rutile VO2 (on the lattice of GeO2) was studied in GGA-PBE, where its magnetization M equals 0.33 μ_B/atom. strontium iron molybdenum oxide (Sr3FeMoO7) (space group I4mm) was studied in r²SCAN, where its magnetization M equals 0.00 μ_B/atom. FeCo3 (space group Pm-3m) was studied in LDA, where its magnetization M equals 1.72 μ_B/atom. Within GGA-PBE, MnFeCo3Ni3 intermetallic (space group P4mm) is found to have a magnetization M of 1.53 μ_B/atom. Within GGA-PBE, cobalt boride (Co4B3) (space group C2/c) is found to have a magnetization M of 0.17 μ_B/atom. Experiment gives FePt (P4/mmm) a net moment of 1.7 μB/atom. L10 FePt (space group P4/mmm) was studied in GGA-PBE, where its magnetization M equals 1.64 μ_B/atom. GdZn2 intermetallic (space group P6/mmm) (at 3 GPa) was studied in GGA-PBE, where its magnetization M equals 2.57 μ_B/atom. nickel thallium iron oxide (NiTlFeO4) (space group Pnma) was studied in r²SCAN, where its magnetization M equals 0.00 μ_B/atom. Within GGA-PBE, strontium calcium vanadium oxide (SrCaVO4) (space group I4mm) (+4.5% shear strain between [110] and [001]) is found to have a magnetization M of 0.12 μ_B/atom. MnFe6Pt2Pd (space group P4mm) (-0.5% uniaxial strain along [001]) was studied in GGA-PBEsol, where its magnetization M equals 1.66 μ_B/atom. Within rVV10, rhenium titanium molybdenum telluride (ReTiMo2Te8) (space group Pmm2) is found to have a magnetization M of 0.02 μ_B/atom. lutetium manganese germanide (LuMnGe) (space group Pnma) was studied in GGA-PBE, where its magnetization M equals 0.00 μ_B/atom. NiAs-type MnSe (-1% biaxial strain in the (0001) plane) was studied in GGA-PBEsol, where its magnetization M equals 0.00 μ_B/atom. Within GGA-PBE, niobium tungsten vanadium oxide (NbWV2O8) (space group Pmmm) is found to have a magnetization M of 0.31 μ_B/atom. MnFe3Pt4 intermetallic (space group I4/mmm) was studied in revTPSS (remark: not the ground state), where its magnetization M equals 1.76 μ_B/atom. sodium thallium iron oxide (Na2Tl2Fe2O7) (space group P-3m1) was studied in PBE+U, where its magnetization M equals 0.46 μ_B/atom. MgAgAs-type HoAuSn (+3% biaxial strain in the (001) plane) was studied in WC, where its magnetization M equals 1.24 μ_B/atom. Within GGA-PBEsol, Fe2CoPt intermetallic (space group Cmcm) (+1.5% shear strain between [010] and [100]) is found to have a magnetization M of 1.84 μ_B/atom. Within GGA-PBE, FeMnNi (space group Fmm2) is found to have a magnetization M of 0.00 μ_B/atom. MnFeCo2Ni4 intermetallic (space group C2/m) (-2.4% uniaxial strain along [001]) was studied in GGA-PBEsol, where its magnetization M equals 1.30 μ_B/atom. molybdenum rhenium telluride (MoReTe4) (space group P-6m2) was studied in r²SCAN (remark: doubtful), where its magnetization M equals 0.16 μ_B/atom. Within r²SCAN, Br1 N1 V1 (space group Cmmm) (at 6 GPa) is found to have a magnetization M of 0.23 μ_B/atom. Measurements on Zn0.25Fe2.75O4 (alloy, Fd-3m) find a saturation moment per atom of 0.6462 μB (nanostructure, 5 K, magnetometry). Within r²SCAN, iron zinc oxide (Fe11ZnO16) (space group P-4m2) is found to have a magnetization M of 1.86 μ_B/atom. rhenium tungsten sulfide (ReWS4) (space group P-3m1) (on the lattice of TaWS4) was studied in PBE+D3(BJ), where its magnetization M equals 0.07 μ_B/atom.